Calculations on α-SnO in P4/nmm with DFT-LDA yield a calculated smallest direct gap of 1.975 eV. When it is measured, the smallest direct gap is 2.5 eV. Calculations on an ultrathin sheet of Bi₂Te₃ (bismuth telluride) with vdW-DF yield a calculated smallest direct gap of 1.216 eV. With PBE+D3(BJ), we obtain for ordered GaTe₀.₂₅Se₀.₅S₀.₂₅ in R3m, rhombohedral a calculated smallest direct gap of 0.376 eV. With HSE06@PBE, we obtain for wurtzite SiGe in P63mc (-1.6% biaxial strain in the (0001) plane) a calculated smallest direct gap of 1.387 eV. With HSE06@PBE, we obtain for alpha-quartz germanium dioxide in P3₂21, trigonal a calculated smallest direct gap of 5.144 eV. Experimentally, it has a band gap of 6.6 eV (hexagonal, quartz type). Calculations on zinc-blende cadmium telluride with GLLB-SC yield a calculated smallest direct gap of 1.367 eV. In the lab, it shows a band gap of 1.44 eV (β, 300 K). With HSE06@PBE, we obtain for Pb₄Nb₂O₉ in P3̄m1, trigonal a calculated smallest direct gap of 3.789 eV. With PBE+D3(BJ), we obtain for ZrPtS4 in P2/c a calculated smallest direct gap of 0.926 eV. Calculations on Rb₂CaZnF₆ in P4/mmm, tetragonal with DFT (PBE) yield a calculated smallest direct gap of 5.538 eV. Calculations on ordered Sn₀.₂₅Si₀.₇₅O₂ in P2/m, monoclinic with HSE06@PBE yield a calculated smallest direct gap of 4.647 eV. Calculations on Rb3ScCl6 in Fm-3m with BLYP yield a calculated smallest direct gap of 3.930 eV. With PBE+D3(BJ), we obtain for ordered Na₃OCl₀.₅I₀.₅ in P4/mmm, tetragonal a calculated smallest direct gap of 1.999 eV. Calculations on CSi₂O₆ in C222, orthorhombic with HSEsol yield a calculated smallest direct gap of 7.852 eV. Calculations on Sc₂O₂Se in I4/mmm, tetragonal with GW (G0W0 from PBE) yield a calculated smallest direct gap of 3.437 eV. Calculations on KHgAs₃O₆ in R3, rhombohedral with HSE06@PBE yield a calculated smallest direct gap of 3.001 eV. Calculations on ScGa₃Al₂N₆ in P3m1, trigonal (under 8 GPa) with GLLB-SC yield a calculated smallest direct gap of 4.441 eV. With r2SCAN meta-GGA, we obtain for wurtzite BeSe in P63mc (-1.5% biaxial strain in the (0001) plane) a calculated smallest direct gap of 4.776 eV. In experiments on unstrained BeSe (zincblende, F-43m), the smallest direct gap is 5.5 eV (direct gap at zone centre). Calculations on pyrite-type magnesium ditelluride with PBEsol0 yield a calculated smallest direct gap of 2.521 eV. Calculations on LiAsF₆ (lithium hexafluoroarsenate) in R3̄, rhombohedral (under biaxial strain of +1.6% in the (0001) plane) with PBE0@PBE yield a calculated smallest direct gap of 9.013 eV. With DFT (PBEsol), we obtain for ordered Ge₁.₅Si₁.₅N₄ in C2, monoclinic (under biaxial strain of +1.5% in the (001) plane) a calculated smallest direct gap of 2.841 eV. With RPBE, we obtain for CuSbTeSe in R3m, rhombohedral a calculated smallest direct gap of 0.215 eV. Calculations on LaBa₂NbO₆ in Amm2, orthorhombic (using the LaPb₂NbO₆ cell parameters) with HSE06@PBE yield a calculated smallest direct gap of 4.618 eV. With DFT (PBE), we obtain for ScTaO₄ (scandium tantalate) in Cmc2₁, orthorhombic a calculated smallest direct gap of 3.458 eV. With GW (G0W0 from PBE), we obtain for ordered Hf₀.₂₅Zr₀.₇₅O₂ in P4̄2m, tetragonal (under biaxial strain of +2% in the (001) plane) a calculated smallest direct gap of 5.321 eV. Calculations on ordered Hf₀.₂₅Zr₀.₂₅Ti₀.₅O₂ in P422, tetragonal with SCAN yield a calculated smallest direct gap of 3.452 eV. With r2SCAN+rVV10, we obtain for demicheleite-(Br) (bismuth sulfobromide) a calculated smallest direct gap of 2.311 eV. Experiment gives BiSBr (Pnma) a smallest direct gap of 1.97 eV (nanostructure, diffuse reflectance). Calculations on PbTiBr₆ in R3, rhombohedral with PBE0 yield a calculated smallest direct gap of 3.101 eV. Calculations on YScIn₂N₄ in Pmm2, orthorhombic (uniaxially strained by +1.6% along [100], zero transverse strain) with HSE06 hybrid DFT yield a calculated smallest direct gap of 2.314 eV. With B3LYP, we obtain for cubic perovskite barium titanate a calculated smallest direct gap of 3.680 eV. Experiment gives it a band gap of 3.41 eV (thermal gap from high-temperature equilibrium conductivity (above 600 C), conductivity minimum vs PO2). Calculations on Sn₂CSi₅ in Cmm2, orthorhombic (under uniaxial strain of -1.5% in the [010] direction) with PBE0 (remark: doubtful: the k-points may have missed a band edge, or a crossing of bands) yield a calculated smallest direct gap of 0.392 eV. With HSE06 hybrid DFT, we obtain for PbSiP₂ in R3m, rhombohedral a calculated smallest direct gap of 1.660 eV. Calculations on TaSbO₅ in I4mm, tetragonal with DFT (PBE) yield a calculated smallest direct gap of 1.901 eV.